First-principles data

CuBiS2 (Amm2) by revPBE+D3(BJ) -> density of states within about 0.2 eV of the Fermi energy 0.255 states/eV per atom, ⟨v$_F$⟩ 4.371 10⁵ m/s
FeCrB$_4$ (#187), uniaxially strained by +1% along [1-100] by LDA -> density of states within about 0.2 eV of the Fermi energy 0.480 states/eV per atom
In$_5$PAs$_2$Sb$_2$ (#160) by LDA -> formation energy per atom -0.12 eV per atom
BiInF$_4$ (#65) by SevenNet-l3i5 (machine-learned potential) -> lowest zone-center optical phonon frequency (negative if imaginary) -57.41 cm-1
MgAg$_6$O$_4$ (#186) by r²SCAN (remark: doubtful) -> density of states within about 0.4 eV of the Fermi energy 0.140 states/eV per atom
stishovite (SiO2) (P42/mnm), +2.4% uniaxial strain along [110] by LDA -> volume 7.8 Å^3/atom [measured: unstrained SiO2 (P42/mnm): volume = 7.75 Å³/atom (diffraction)]
SnSiO$_4$ (#65), (010) biaxial strain, ε = -0.5% by rigid-ion Morse (force field) -> lowest zone-center optical phonon frequency (negative if imaginary) -207.4 cm-1
ZnMgO$_2$ (#156), (0001) biaxial strain, ε = -3.6% by GLLB-SC -> computed lowest direct band-gap energy E$_{dir}$ 3.157 eV [measured: ZnMgO2 (alloy, P63mc): band gap = 4.5 eV (film)]
CdZnO2 (P3m1) by WC -> volume 14.0 Å^3/atom
SnGeO$_2$, two-dimensional crystal by r²SCAN (remark: doubtful) -> VBM depth below vacuum 5.94 eV
La2PtSiO6 (R-3) by PW91 -> density of states within about 0.2 eV of the Fermi energy 0.770 states/eV per atom
MoWSTe$_3$ (#44), (010) biaxial strain, ε = -1% by rev-vdW-DF2 -> volume 23.5 Å^3/atom
CoRh3 (Cmmm) by GGA-PBEsol -> volume 13.2 Å^3/atom
Pd$_3$Ni$_5$ (#139), (001) biaxial strain, ε$_∥$ = +1%, ε$_⊥$ = 0 by GGA-PBE -> total magnetic moment per atom 0.59 μB per atom
zinc-blende GaAs (F-43m), +4.5% shear strain between [110] and [001] by GFN1-xTB (tight binding) -> lowest zone-center optical phonon frequency (negative if imaginary) 204.1 cm-1
ZrPtSe4 (P2/m), at 0.5 GPa by GFN1-xTB (tight binding) (remark: doubtful: it relaxed to a cell whose proportions differ from the given one's by over 8%) -> density of states within about 0.2 eV of the Fermi energy 0.161 states/eV per atom
Y4AsO4Cl (P2/m), -1% uniaxial strain along [010] by r²SCAN -> lattice parameter along the a axis 6.629 Å, cell parameter along the b axis 3.801 Å, c-axis length 6.798 Å, theoretical density 5.138 g/cm³, mean nearest-neighbour (NN) spacing 2.375 Å, shortest bond length from Y to its first coordination sphere 2.222 Å
Zn4S2SeTe (P3m1), +1.5% uniaxial strain along [0001] by GGA-PBEsol -> energy relative to the unstrained structure 1.491 meV/atom, stress along the uniaxial loading direction (positive for tension) 1.633 GPa
InSc$_2$N$_3$ (#164) by GW (G0W0@PBE) -> computed band gap 2.05 eV
ZrTi3NbN5 (I4mm), +1.2% biaxial strain in the (001) plane by CHGNet 0.3.0 (machine-learned potential) -> volume 10.6 Å^3/atom
B$_7$N$_6$P (#119) by GGA-PBE (remark: doubtful: it includes the strain energy of another functional's geometry) -> formation energy per atom -0.84 eV per atom
CdMgHF$_3$ (#63), (001) biaxial strain, ε = +1.5% by HSE06+D3(BJ) -> computed lowest direct band-gap energy E$_{dir}$ 6.256 eV
MoWS$_3$Se (#156), (0001) biaxial strain, ε$_∥$ = +3%, ε$_⊥$ = 0 by PBE+D3(BJ) (remark: doubtful) -> average ε$_∞$ 12.84, directionally averaged long-wavelength refractive index 3.584
HfSnSiGeO8 (I-4m2) by MACE-MPA-0 (machine-learned potential) (remark: without LO-TO splitting) -> highest Γ-point phonon frequency 939 cm-1